Computed values

DFT-PBEsol predicts that V6AlSn (P-3) has an electronic DOS in a window of about ±0.4 eV centered on the Fermi energy of 1.301 states/eV per atom, a highest zone-center phonon frequency of the computed cell of 381.8 1/cm and an energy difference ΔE with respect to the Pm3̄ ordered configuration of -15.86 meV/atom.
WC predicts that tetragonal Ca₅Pt₂Sn (I4/mcm) has an electronic DOS in a window of about ±0.4 eV centered on the Fermi energy of 0.498 states/eV per atom.
DFT-PBEsol gives orthorhombic PtRh₃Cu₂Al₁₀ (Amm2) (fixed Ag₃PtCu₂Al₁₀ cell) an electronic DOS in a window of about ±0.4 eV centered on the Fermi energy of 0.397 states/eV per atom.
HISS predicts that trigonal ZnMoN₂ (P3m1) has an electronic DOS in a window of about ±0.4 eV centered on the Fermi energy of 0.290 states/eV per atom.
r²SCAN+SOC predicts that MgLu2B6 (P63/mmc) has an electronic DOS in a window of about ±0.4 eV centered on the Fermi energy of 0.242 states/eV per atom.
DFT (LDA) gives CoCuO4 (I41md) (at 8 GPa) an electronic DOS in a window of about ±0.4 eV centered on the Fermi energy of 0.762 states/eV per atom, a spin polarization around the Fermi energy of -7.62 % and a maximum atom-resolved spin moment of 0.826 μB.
DFT-PBEsol predicts that MoAsP (Pca21) (+1% biaxial strain in the (001) plane) has an electronic DOS in a window of about ±0.4 eV centered on the Fermi energy of 0.255 states/eV per atom, an E(ε) − E(0) of 3.217 meV/atom and a mean in-plane stress σ_∥ (positive = tensile) of 3.264 GPa.
r²SCAN-L gives trigonal MgTlO₆Br (P3̄1c) an electronic DOS in a window of about ±0.4 eV centered on the Fermi energy of 0.396 states/eV per atom and an energy difference ΔE with respect to the P312 ordered configuration of -16.32 meV/atom.
DFT-r2SCAN predicts that triclinic V₃Mn₂ReCo₃Pt₃ (P1̄) (ε_biax = +1.5% in the (100) plane) (remark: doubtful) has an electronic DOS in a window of about ±0.4 eV centered on the Fermi energy of 0.715 states/eV per atom, a spin polarization around the Fermi energy of -40.19 %, a maximum atom-resolved spin moment of 3.619 μB, an E(ε) − E(0) of 6.896 meV/atom and a mean in-plane stress σ_∥ (positive = tensile) of 5.221 GPa.
TPSS gives trigonal Al₃SbAs₂ (P3̄m1) (P3̄m1 ordering, 33% unlike pairs) an electronic DOS in a window of about ±0.4 eV centered on the Fermi energy of 0.304 states/eV per atom.
r²SCAN+rVV10 gives Ta2V2CrRh (Cm) an electronic DOS in a window of about ±0.4 eV centered on the Fermi energy of 0.679 states/eV per atom and an energy difference ΔE with respect to the Amm2 ordered configuration of 14.16 meV/atom.
DFT-HSE06 predicts that TaV2Rh3Ni6 (C2/m) (+4.5% biaxial strain in the (100) plane) has an electronic DOS in a window of about ±0.4 eV centered on the Fermi energy of 0.524 states/eV per atom, an E(ε) − E(0) of 65.57 meV/atom and a mean in-plane stress σ_∥ (positive = tensile) of 17.65 GPa.
DFT-r2SCAN gives orthorhombic WFeB₂ (Pnma) an electronic DOS in a window of about ±0.4 eV centered on the Fermi energy of 0.429 states/eV per atom.
SOGGA predicts that tetragonal spinel ZnV₂O₄ (ε_biax = +1% in the (001) plane) has an electronic DOS in a window of about ±0.4 eV centered on the Fermi energy of 0.642 states/eV per atom and a maximum atom-resolved spin moment of 1.530 μB. In the lab, unstrained ZnV2O4 (I41/amd) shows an ordered moment of 0.65 μB (for V, 1.8 K, neutron powder diffraction).
DFT-r2SCAN gives orthorhombic CoFeBi₂O₈ (Cmmm) (remark: doubtful: the run may have ended in a false, metastable or unconverged electronic or spin state) an electronic DOS in a window of about ±0.4 eV centered on the Fermi energy of 0.210 states/eV per atom, a spin polarization around the Fermi energy of -12.63 % and a maximum atom-resolved spin moment of 2.212 μB.
rev-vdW-DF2 predicts that V2S5 (P21/m) (+0.5% uniaxial strain along [010]) has an electronic DOS in a window of about ±0.4 eV centered on the Fermi energy of 0.262 states/eV per atom, an E(ε) − E(0) of 0.178 meV/atom and a uniaxial tensile stress (negative in compression) of 0.589 GPa.